crystal & space group & system & method & remark & result & measured \\
\hline
NbWS3Te & No. 156 & P at the S position (P(S)) (site 2 of 3), substituted fraction x = 1/12 & GGA-PBE & doubtful: it includes the strain energy of another functional's geometry & substitution energy 1.39 eV & - \\
hcp Co & P63/mmc & (0001) surface, 11.9 Å film & GGA-PBEsol & - & workfunction 5.15 eV & work function = 5.1 eV (hcp, (0001) face, 300 K, photoemission) \\
alpha-titanium & - & - & GGA-PBE & - & a-axis lattice constant 2.941 Å; unit-cell parameter c 4.650 Å; mass density 4.565 g/cm3; mean distance to the closest neighbouring atom 2.879 Å; shortest nearest-neighbor distance 2.879 Å & a = 2.95, c = 4.68 Å (hcp, 298 K), density = 4.506 g/cm³ (α) \\
InAlN2 (11-20) & No. 160 & 5.0 Å thick & GGA-PBEsol & - & theoretical direct band gap 0.659 eV & Al0.5In0.5N (alloy, wurtzite, P63mc): optical gap = 2.56 eV (film, sputtered on sapphire, degenerate n-type 10^20-10^21 cm-3, Burstein-Moss shifted) \\
PdAuSn2 & P-3m1 & (10-10) surface, 3.7 Å film & GGA-PBE & - & workfunction 4.27 eV & - \\
TaVO5 & Pmn21 & (100) surface, 3.8 Å film & r²SCAN & - & CBM depth below vacuum 4.62 eV & - \\
In3NP2 (11-20) & No. 156 & 5.9 Å thick & GGA-PBEsol & - & valence band maximum below the vacuum level 5.08 eV & - \\
orthorhombic perovskite SZO (001) & No. 62 & 8.6 Å thick & GGA-PBEsol & - & CBM depth below vacuum 2.28 eV & - \\
Cu3Au-type VPt3 (111) & - & 6.8 Å thick & GGA-PBE & - & E_surf 1.76 J/m2 & - \\
W4Te5Se3 & - & isolated sheet & DFT-LDA & doubtful & workfunction 4.72 eV & - \\
Pt2NiCuAl5 (11-20) & No. 156 & 4.0 Å thick & GGA-PBE & - & density of electronic states g(E) within roughly 0.2 eV on either side of the Fermi level 0.529 states/eV per atom & - \\
Mg2SO & No. 123 & - & GGA-PBE & - & a-axis lattice constant 3.431 Å; unit-cell parameter c 4.794 Å; mass density 2.844 g/cm3; mean distance to the closest neighbouring atom 2.397 Å; shortest nearest-neighbor distance 2.397 Å & - \\
Cd2AsCl (11-20) & No. 156 & 8.9 Å thick & WC & - & valence band maximum below the vacuum level 5.18 eV & - \\
C49 titanium disilicide (001) & No. 63 & 8.9 Å thick & DFT-LDA & - & workfunction 4.67 eV & TiSi2 (Fddd): work function = 4 eV (approximate mid-value of reported values) \\
CuAu-ordered Ga2PAs & No. 115 & neutral P vacancy (V(P)), 32-atom supercell, elemental reference states & PW91 & doubtful: it includes the strain energy of another functional's geometry & formation energy 3.06 eV & - \\
Cd2SeTe & No. 115 & I at the Se position (I(Se)), substituted fraction x = 1/8 & GGA-PBE & - & a-axis lattice constant 4.589 Å; unit-cell parameter c 6.431 Å; avg. dopant–NN distance (4 neighbors) 3.122 Å; relative change in volume per atom 2.840 % & - \\